Computed values

Crystal; Symmetry; System; Functional; Remark; Polycrystalline longitudinal sound velocity [km/s]; Polycrystalline transverse sound velocity [km/s]; Θ_D (elastic) [K]; experiment
Ga4SbP3; P-43m, no. 215; same cell size and shape as Al4SbP3; PET-OMAD-S (machine-learned potential); -; 5.071; 2.960; 346.8; -
rock-salt SnTe; -; -; DFT-PBE; -; 3.516; 2.093; 215.7; longitudinal speed of sound 3.23 km/s (298 K), transverse speed of sound 1838 m/s, Debye temperature 150 K (rock salt, 300 K)
rock-salt ScSb; Fm-3m, no. 225; -; SevenNet-0 (machine-learned potential); -; 3.631; 1.562; 177.7; -
YN; Fm-3m; on the lattice of ScN; DFT-PBE; -; 9.406; 5.073; 746.6; -
NbN; Fm-3m, no. 225; -; MACE-MPA-0 (machine-learned potential); -; 7.220; 2.812; 426.6; "Debye temperature 363 K (calorimetric, heat capacity); NbN (hexagonal epsilon-NbN, P63/mmc): longitudinal speed of sound 8.77 km/s (ceramic, 300 K, ultrasonic interferometry), transverse speed of sound 4.91 km/s (ceramic, 300 K, ultrasonic interferometry)"
CsCl-type CoFe; -; -; PET-OMat-S (machine-learned potential); -; 5.843; 3.078; 454.3; -
Cr3AlN; Pm-3m; -; MACE-MPA-0 (machine-learned potential); -; 7.337; 3.502; 523.0; -
diamond-cubic Ge; Fd-3m; at 3 GPa; GFN1-xTB (tight binding); -; 4.994; 2.527; 294.6; "Ge (Fd-3m) at ambient pressure: longitudinal speed of sound 5.41 km/s, transverse speed of sound 3.18 km/s (298 K, quasi-isotropic); Ge (diamond, Fd-3m) at ambient pressure: Debye temperature 370 K"
CuW2O6; Fm-3m; -; PET-OMAD-S (machine-learned potential); -; 6.794; 3.443; 495.0; -
NiW2; Fm-3m; -; EAM (force field); doubtful: the cell is unstable against strain in DFT; 4.213; 1.699; 223.2; -
Al4P2AsSb; Cm; -; DFT-PBEsol; -; 6.125; 3.427; 399.2; -
CdO; Fm-3m; on the lattice of CaO; DFT-PBEsol; -; 4.711; 2.320; 325.3; unstrained CdO (cubic, Fm-3m): Debye temperature 415 K
TiCoBi; F-43m; -; PET-OMat-S (machine-learned potential); -; 4.602; 2.466; 311.2; -
V2Ta Laves phase; Fd-3m, no. 227; -; PET-OMAD-S (machine-learned potential); -; 4.762; 2.127; 292.4; Debye temperature 295 K (polycrystal, from elastic constants, resonant ultrasound spectroscopy)
Pt; -; -; MACE-MPA-0 (machine-learned potential); -; 3.913; 1.543; 207.9; longitudinal speed of sound 4.08 km/s (ultrasonic), transverse speed of sound 1730 m/s (293 K), Debye temperature 240 K (low-temperature value)
SnW3C; Pm-3m, no. 221; -; SevenNet-l3i5 (machine-learned potential); -; 4.514; 1.927; 261.3; -